First-principles data

| Crystal | Symmetry | Theory | Remark | Result | expt. |
|---|---|---|---|---|---|
| GaCl3 | C2/m | PBEsol | - | volume 31.7 Å³ per atom | volume 29.31 Å³/atom (diffraction) |
| B2 CoTi | Pm-3m, #221 | r2SCAN+D3 | - | G (polycrystalline average) 92.1 GPa; effective isotropic Young modulus Y 234 GPa; isotropic Poisson's ratio 0.268; C11 287 GPa; C12 109 GPa; C13 109 GPa | shear modulus 54 GPa, Young's modulus 143 GPa, C11 203 GPa (rectangular parallelepiped resonance), C12 129 GPa (rectangular parallelepiped resonance) |
| L12 YPd3 | Pm-3m | vdW-DF3-opt2 | - | lattice constant a 4.089 Å | a = 4.068 Å (diffraction) |
| 2H-MoSe2 | - | RPBE | it relaxed far from the starting structure | static relative permittivity 9.7 | static permittivity 20 (in the basal plane) |
| orthorhombic In2Te3 | Imm2, #44 | revTPSS | - | lattice constant a 4.386 Å; unit-cell parameter b 13.220 Å; c 6.274 Å | - |
| rock-salt MnO | Fm-3m | PBE | without LO-TO splitting | highest Γ-point phonon frequency 257 cm^-1 | highest zone-centre phonon 267 cm⁻¹ (295 K, infrared reflectivity) |
| tetragonal CdI6Tl4 | P4/mnc, #128 | vdW-DF-cx | - | lattice constant a 9.040 Å; c 9.598 Å | a = 9.231, c = 9.595 Å (293 K, diffraction) |
| tetragonal SeTl | I4/mcm, #140 | r2SCAN | - | volume 29.4 Å³ per atom | volume 28.02 Å³/atom (diffraction) |
| orthorhombic MnNb2O6 | Pbcn, #60 | HSEsol | - | μ_spin(Mn) 4.19 μ_B | - |
| rutile-type IrO2 | - | rev-vdW-DF2 | - | volume 10.7 Å³ per atom | volume 10.68 Å³/atom (diffraction) |
| spinel N4Sn3 | - | vdW-DF-cx | - | B_0 174 GPa | bulk modulus 149 GPa (γ, spinel, equation of state) |
| monoclinic B4CaO7 | P21/c, #14 | HSE06+D3 | - | enthalpy of formation -2.76 eV atom⁻¹ | formation enthalpy -3360.3 kJ/mol (single crystal, 298 K) |